Calculated properties

We ran DFT-PBEsol on the Nb2WCN2 (010) surface [Amm2] (film thickness 7.3 Å) and found that its work function is 4.21 eV.

We ran MACE-MPA-0 (machine-learned potential) on neutral Si on the Ge site (next to 1 Ir, 5 Ni and 2 Si) in IrNi7Ge2Si6 [Pm] (32-site supercell, all Δμ = 0 relative to the elemental phases) and found that its formation energy is -0.48 eV.

Measurements on Ni (Fm-3m) find a work function of 5.04 eV. We ran DFT (LDA) on the hcp Ni (0001) surface (film thickness 8.0 Å) and found that its work function is 5.52 eV.

We ran DFT (LDA) on the (11-20) surface of Mg2AsI [P3m1] (6.2 Å film) and found that its electron affinity is 4.34 eV.

We ran DFT-PBE on Cd substituting for In in Sc2InN3 [P-3m1] (1 in 6) (remark: doubtful) and found that its substitution energy is 1.44 eV.

Experimentally, SrTiO3 (Pm-3m) has a volume of 11.91 Å³/atom (diffraction). When SrTiO3 [P4mm] is calculated with SevenNet-0+D3(BJ) (machine-learned potential), the volume is 12.0 Å³ per atom.

When a neutral Cu interstitial in In5AlN6 (indium aluminum nitride) [R3] (simulation box of 24 atoms) is calculated with DFT-PBEsol, the computed gap between filled and empty levels is 0.000 eV.

As measured, InAs (F-43m) has a band gap of 0.41 eV (12 K, photoluminescence). We ran DFT-PBE on InAs (indium arsenide) [I-4m2] and found that its computed band gap is 0.00 eV.

When MgOsO3 [R-3c] is calculated with DFT-PBE, the elastic constant C33 is 181.8 GPa, the elastic constant C44 is 74.59 GPa, the highest zone-centre vibration of the computed cell is 626.7 cm⁻¹, the Poisson's ratio (Hill average) is 0.359, the longitudinal speed of sound in a polycrystal is 5.896 km/s and the transverse speed of sound in a polycrystal is 2.764 km/s.

When YSc2AlN4 (yttrium scandium aluminum nitride) [Pmm2] is calculated with DFT-r2SCAN (remark: doubtful), the mean electron effective mass is 0.27 electron masses.

We ran DFT-r2SCAN on an In atom occupying a Sb lattice site in rocksalt SnSb [Fm-3m] (1-in-16 replacement) (remark: doubtful: it includes the strain energy of another functional's geometry) and found that its substitution energy is 0.21 eV.

We ran vdW-DF2 on VSnS2Se2 [C2/m] and found that its net magnetic moment is 0.15 μB per atom.

When the In3AsSb2 (11-20) surface [P3m1] (film thickness 4.5 Å) is calculated with DFT (LDA), the electron affinity is 3.77 eV.

We ran DFT-PBEsol on SnSiO4 [Pnc2] and found that its mean electron effective mass is 0.27 electron masses.

When a Mo atom occupying an Al lattice site in CsCl-type AlRh (with 25% molybdenum) is calculated with DFT-PBE, the density of states within about 0.4 eV of the Fermi level is 0.835 states/eV per atom, the spin polarisation near the Fermi level is 34.56 %, the net spin moment of the cell is 1.999 μB and the largest spin moment on one atom is 1.005 μB.

We ran DFT-PBE on the (11-20) facet of CuCrS2 (copper chromium sulfide) [R3m] (film thickness 6.9 Å) and found that its ionization potential is 4.87 eV.